Crystal  Space group  System  Method  Remark  Result  lab value
TaNbWMo  I4/mmm  -  MACE-MPA-0 (machine-learned potential)  -  shear sound speed (polycrystalline) 2.470 km/s; Debye temperature from elastic constants 322.1 K  -
CdBi2HfO6  R3  -  DFT (r2SCAN)  -  me* 0.81 m_e  -
KAgO2  C2/m  -  WC  -  calculated electronic band gap 0.87 eV  -
KMg2Cd2P3  R-3m  -  DFT (LDA)  -  me* 0.09 m_e  -
Y2InN  R-3m  -  DFT-PBEsol  -  minimum optical phonon frequency ω_min at the Γ point (imaginary modes negative) 83.02 1/cm; phonon-induced electrical resistivity parallel to the basal plane at 300 K 26.66 μΩ cm; phonon-induced electrical resistivity in the c direction at 300 K 82.51 μΩ cm; electron-phonon coupling constant λ 0.448; electron mean free path at 300 K 4.555 nm  -
Sr3PdAs4  Immm  -  rev-vdW-DF2  -  E_form -0.91 eV/atom  -
gallium oxychloride  Pmmn  -  DFT (LDA)  -  volume per atom 15.3 Å^3/atom  -
Ga4Al3PAs6  R3m  under uniaxial strain of -3% in the [0001] direction  SevenNet-0 (machine-learned potential)  without LO-TO splitting  highest-frequency Γ mode without LO–TO splitting 359 1/cm  -
MnFe2Pt  R-3m  on the lattice of MnFe2Ni  HISS  -  D(E) averaged from about 0.2 eV below to about 0.2 eV above EF 0.331 states/eV per atom; DOS spin polarization near EF -30.51 %; maximum local spin moment 4.124 μB  -
InAlBP3  Cm  -  AM05  -  hole effective mass (harmonic mean over directions) 0.274 m_e  -
CaNiPt2Al2  Cmmm  -  r²SCAN+rVV10  -  E_form -0.92 eV/atom  -
CdHg3Sn4Se4  P3m1  -  DFT (r2SCAN)  -  volume per atom 27.8 Å^3/atom  -
SrPdAu4  P-6m2  -  LDA (VWN)  -  D(E) averaged from about 0.2 eV below to about 0.2 eV above EF 0.269 states/eV per atom  -
In2Ga2AlAs5  R3m  -  rev-vdW-DF2  -  volume per atom 25.6 Å^3/atom  -
Sr2AuCu  R3m  -  DFT (LDA)  -  D(E) averaged from about 0.2 eV below to about 0.2 eV above EF 0.566 states/eV per atom  -
Ti6PtTe2  P-62m  -  mBEEF  -  volume per atom 17.7 Å^3/atom  -
TiNbWAl  I4/mmm  -  optB88-vdW  -  D(E) averaged from about 0.4 eV below to about 0.4 eV above EF 0.623 states/eV per atom  -
LaFClI  R3m  -  PET-MAD-S 1.6+D3(BJ) (machine-learned potential)  -  G_VRH 13.90 GPa; Young's modulus (Voigt–Reuss–Hill average) 35.55 GPa; elastic stiffness coefficient c11 90.82 GPa; elastic stiffness coefficient c12 40.73 GPa; elastic stiffness coefficient c13 6.37 GPa; elastic stiffness coefficient c33 22.46 GPa  -
Rb4AuI2Cl  P2/m  -  hybrid DFT (HSE06)  -  calculated electronic band gap 4.06 eV  -
Sc4AgZn  P4/mmm  -  DFT (LDA)  doubtful: it includes the strain energy of another functional's geometry  E_form -0.16 eV/atom  -
HP1-SiS2  P21/c  at 8 GPa  PET-OMAD-S+D3(BJ) (machine-learned potential)  -  minimum optical phonon frequency ω_min at the Γ point (imaginary modes negative) 98.23 1/cm  -
BaNiIn  P-6m2  -  PET-OMat-S (machine-learned potential)  -  minimum optical phonon frequency ω_min at the Γ point (imaginary modes negative) 57.97 1/cm  -
defect chalcopyrite manganese gallium selenide  -  -  DFT (LDA)  -  maximum local spin moment 4.546 μB  ordered moment = 4.8 μB (for Mn, neutron powder diffraction at 4.2 and 3 K)
ZnGaSbTe  R3m  -  GW (G₀W₀@HSE06)  -  calculated electronic band gap 1.62 eV  -
Zr3Pd4Bi3As  I222  -  DFT (r2SCAN)  -  E_form -0.63 eV/atom  -
CoCu7  Fmmm  -  hybrid DFT (HSE06)  -  D(E) averaged from about 0.4 eV below to about 0.4 eV above EF 0.249 states/eV per atom; maximum local spin moment 2.030 μB  -
Sr2ScTaO6  I4/m  -  DFT (r2SCAN)  -  volume per atom 13.1 Å^3/atom  -
La2SbAs  R-3m  -  rMS-RPBEl  -  volume per atom 32.2 Å^3/atom  -
Rb2ScInBr6  R-3  -  DFT-PBEsol  -  minimum optical phonon frequency ω_min at the Γ point (imaginary modes negative) 25.80 1/cm; average electronic part of the relative permittivity 3.958; zero-frequency electronic refractive index (directional average) 1.989  -
AcScTeO6  P312  under uniaxial strain of -1% in the [0001] direction  DFT (r2SCAN)  without LO-TO splitting  highest-frequency Γ mode without LO–TO splitting 702 1/cm  -
strontium carbonate  Imm2  -  hybrid DFT (HSE06)  -  E_form -2.34 eV/atom  SrCO3 (Pnma): formation enthalpy = -1220.1 kJ/mol, or -2.5291 eV/atom (298 K)
CuNiO2  C2/m  under biaxial strain of -1% in the (001) plane  r²SCAN+rVV10  doubtful  magnetization M 0.25 Bohr magnetons per atom  -